* tetragonal Sn₅MgO₆ (P4mm), +1.6% equibiaxial strain in (001): PBE+D3(BJ) atomic volume 18 Å3/atom
* orthorhombic Mo₂SSe₃ (Imm2), +1% equibiaxial strain in (010): r2SCAN+D3(BJ) atomic volume 20 Å3/atom
* trigonal AgPrH₂ (P3̄m1), under an applied pressure of 1.5 GPa: r2SCAN meta-GGA atomic volume 19 Å3/atom
* monoclinic Zr₃S₂Se₄ (C2/m): MACE-MPA-0+D3(BJ) (machine-learned potential) atomic volume 24 Å3/atom
* cubic ScGaN₂ (Fd3̄m): PET-OMAD-S (machine-learned potential) atomic volume 10 Å3/atom
* monoclinic Sc₃In₃AlN₇ (Cm), +1% equibiaxial strain in (001): r2SCAN meta-GGA atomic volume 12 Å3/atom
* zinc blende ZnS (F4̄3m): PBE+D3(BJ) atomic volume 19 Å3/atom [lab value: volume 19.09 Å³/atom (diffraction)]
* NbTa3O8 (P4/mmm): DFT (PBE) atomic volume 10 Å3/atom
* trigonal CdSiN₂ (P3m1): PET-OMAD-S (machine-learned potential) atomic volume 12 Å3/atom
* orthorhombic AgCuO (Cmcm), -3% equibiaxial strain in (100): PET-OMat-S (machine-learned potential) atomic volume 14 Å3/atom
* tetragonal Ba₂NbTiO₆ (P4/mmm), -2% equibiaxial strain in (110): DFT (PBEsol) atomic volume 13 Å3/atom
* MnCoNi2 (Pmmm), -3.6% uniaxial strain along [100]: PET-OMat-S (machine-learned potential) atomic volume 11 Å3/atom
* W2MoReS8 (Imm2), -2.4% uniaxial strain along [100]: optB88-vdW atomic volume 18 Å3/atom
* trigonal PbTi₂SiO₈ (P3m1), under an applied pressure of 3 GPa: DFT-LDA atomic volume 23 Å3/atom
* cubic Cs₂AuInBr₆ (Fm3̄m), under an applied pressure of 0.5 GPa: rev-vdW-DF2 atomic volume 33 Å3/atom
* monoclinic Ge₂InSbTe₅ (Cm), +3% equibiaxial strain in (100): DFT (PBE) atomic volume 34 Å3/atom
* monoclinic W₅Mo₃ (P2), under an applied pressure of 4 GPa: r2SCAN meta-GGA atomic volume 16 Å3/atom
* WMoS3Se (P3m1): PBE+D3(BJ) atomic volume 18 Å3/atom
* hexagonal Fe₇Sn₄ (P6̄m2): r2SCAN meta-GGA atomic volume 16 Å3/atom
* trigonal Nb₃W₂Mo (P3m1), +1.6% uniaxial deformation along [112̄0]: PET-OMat-S (machine-learned potential) atomic volume 17 Å3/atom
* orthorhombic Pb₄SSe₂Te (Pmmm): DFT (PBEsol) atomic volume 29 Å3/atom
* tetragonal TiCoAgAl (P4mm), -1.2% equibiaxial strain in (001): DFT (PBE) atomic volume 15 Å3/atom
* trigonal Mg₄SSe₂Te (P3m1): DFT (PBEsol) atomic volume 27 Å3/atom
* NaTl-type LiGa: RPBE atomic volume 16 Å3/atom [lab value: volume 14.67 Å³/atom (diffraction)]